r2SCAN+D3(BJ)-ATM+SOC predicts that the (110) surface of Ba2CdAsBi in Cmc21 (4.6 Å film) (remark: doubtful: it includes the strain energy of another functional's geometry) has a surface energy of 0.58 J/m2. r2SCAN-L gives a neutral Si vacancy (next to 4 Mo, 5 Si and 1 W) in TaWMoSi6 in I4mm (36-atom cell, from the pure elements) (remark: doubtful: it includes the strain energy of another functional's geometry) a formation energy of 2.50 eV. r2SCAN gives La substituting for Ba in BaCuN in P42/mmc (1 in 8) a lattice constant a of 3.769 Å, a lattice constant c of 8.105 Å, a mean distance from the doped site to its 4 nearest neighbours of 2.526 Å and a change in volume per atom of -1.529 %. PBEsol gives Zn₃SSeTe in Imm2 a mean electron effective mass of 0.11 m_e. PBEsol+DMFT gives Cu3Au-type VIr₃ a largest lasting moment of a d shell in the paramagnet of 0.143 μB and a largest instantaneous moment of a d shell of 1.816 μB. HSE06 predicts that a substitutional germanium impurity at the carbon site (site 3 of 3) in 6H-SiC (1 in 24) (remark: doubtful: it includes the strain energy of another functional's geometry) has a substitution energy of 5.24 eV. r2SCAN+rVV10 predicts that Mg₃IrCu₂ in P3̄m1 has a density of states within about 0.4 eV of the Fermi level of 0.321 states/eV per atom. PBEsol gives SrSb₂O₆ in C2/m a volume of 15.1 Å³/atom. Experimentally, SrSb2O6 (P-31m) has a volume of 14.35 Å³/atom (294 K, diffraction). r2SCAN predicts that the (1 1 0) TiFeCoGa surface in F4̄3m (6.1 Å film) (remark: doubtful) has a surface energy of 2.25 J/m2. r2SCAN gives neutral hydrogen in an interstitial position in Pd₆CuZn₂ in Fmmm (27-atom cell) a largest shift of a host atom of 0.106 Å. r2SCAN predicts that Co₂MgAl in I4/mmm has a density of 5.796 g/cm³, a mean distance to the nearest neighbour of 2.506 Å and a mean distance from Al to its 8 nearest neighbours of 2.506 Å. r2SCAN-L gives Ca₂MgCu₄Si₃ in P4̄m2 a density of states within about 0.4 eV of the Fermi level of 0.390 states/eV per atom.